Computed values

## Cu3Se2 (R32)
r2SCAN results
magnetic moment: 0.11 μB per atom

## PbTcCl6 (C2/m)
r2SCAN+rVV10 results
magnetic moment: 0.00 μB per atom

## Fe3Co (Cmmm)
r2SCAN results
magnetic moment: 2.44 μB per atom
experiment: Fe0.75Co0.25 (alloy, Im-3m): saturation moment per atom 2.45 μB (magnetization)

## Gd3BiO4Cl4 (Amm2)
r2SCAN results
magnetic moment: 0.58 μB per atom

## GdMnB4 (Pbam)
r2SCAN results
magnetic moment: 0.85 μB per atom

## Na3Mn(CO3)(PO4) (sodium manganese carbonophosphate) (P2_1/m)
r2SCAN+U results
magnetic moment: 0.00 μB per atom

## K2Rh2NpSe6 (C2/m)
r2SCAN+rVV10 results
magnetic moment: 0.00 μB per atom

## TiCoNiSn (F-43m)
r2SCAN results
magnetic moment: 0.00 μB per atom

## Hf2Zr3Co2 (C2/m)
r2SCAN results
magnetic moment: 0.00 μB per atom

## Ba2SrCr2O8 (P1)
r2SCAN+U results
magnetic moment: 0.15 μB per atom

## U3Rh3Sb4 (I-43d)
r2SCAN results
magnetic moment: 0.00 μB per atom

## Y2Pt (C2/m)
r2SCAN results
magnetic moment: 0.00 μB per atom